{"formula": "Ti2Si", "sg": "P-62m", "xc": "DFT-r2SCAN", "lattice constant a [Å]": 6.861, "lattice constant c [Å]": 3.457, "density [g/cm³]": 4.377, "mean distance to the nearest neighbour [Å]": 2.579, "shortest distance from Ti to another atom [Å]": 2.477}
{"formula": "ordered Na1.5Li0.5SrO2", "sg": "Cm", "case": "biaxially strained by -1% in the (100) plane", "xc": "DFT-r2SCAN", "lattice constant a [Å]": 14.11, "lattice constant b [Å]": 3.617, "lattice constant c [Å]": 6.283, "density [g/cm³]": 3.639, "mean distance to the nearest neighbour [Å]": 2.240, "shortest distance from O to its first shell of neighbours [Å]": 1.955}
{"formula": "GeC", "sg": "P-6m2", "case": "biaxially strained by -2% in the (0001) plane", "xc": "DFT-r2SCAN", "lattice constant a [Å]": 3.156, "lattice constant c [Å]": 10.86, "density [g/cm³]": 6.002, "mean distance to the nearest neighbour [Å]": 1.867, "shortest distance from C to its first shell of neighbours [Å]": 1.604, "longest distance from C to its first shell of neighbours [Å]": 1.968}
{"formula": "ordered YSc0.5In0.5N2", "sg": "Pmm2", "xc": "DFT-r2SCAN", "lattice constant a [Å]": 3.356, "lattice constant b [Å]": 4.796, "lattice constant c [Å]": 6.653, "density [g/cm³]": 6.103, "mean distance to the nearest neighbour [Å]": 2.332, "shortest distance from Y to its first shell of neighbours [Å]": 2.350}
{"formula": "MgLa2", "sg": "Cmcm", "xc": "DFT-r2SCAN", "lattice constant a [Å]": 3.971, "lattice constant b [Å]": 17.91, "lattice constant c [Å]": 5.727, "density [g/cm³]": 4.926, "mean distance to the nearest neighbour [Å]": 3.429, "shortest distance from La to its first shell of neighbours [Å]": 3.417}
{"formula": "chalcopyrite-type CuPN2", "case": "biaxially strained by -2.4% in the (110) plane", "xc": "DFT-r2SCAN", "lattice constant a [Å]": 4.455, "lattice constant c [Å]": 7.508, "density [g/cm³]": 5.468, "mean distance to the nearest neighbour [Å]": 1.735, "shortest distance from P to its first shell of neighbours [Å]": 1.633, "longest distance from P to its first shell of neighbours [Å]": 1.639, "measured": "unstrained CuPN2 (I-42d): a = 4.503, c = 7.616 Å (powder X-ray diffraction)"}
{"formula": "Hg2GeSiAs4", "sg": "I-4", "case": "+1% uniaxial strain along [001]", "xc": "DFT-r2SCAN", "lattice constant a [Å]": 5.920, "lattice constant c [Å]": 11.32, "density [g/cm³]": 6.706, "mean distance to the nearest neighbour [Å]": 2.455, "shortest distance from Ge to its first shell of neighbours [Å]": 2.458, "longest distance from Ge to its first shell of neighbours [Å]": 2.458}
{"formula": "La2CrMoO8", "sg": "C2", "xc": "DFT-PBEsol", "lattice constant a [Å]": 7.214, "lattice constant b [Å]": 11.60, "lattice constant c [Å]": 5.092, "density [g/cm³]": 5.779, "mean distance to the nearest neighbour [Å]": 1.889, "β of the conventional cell [°]": 131.7}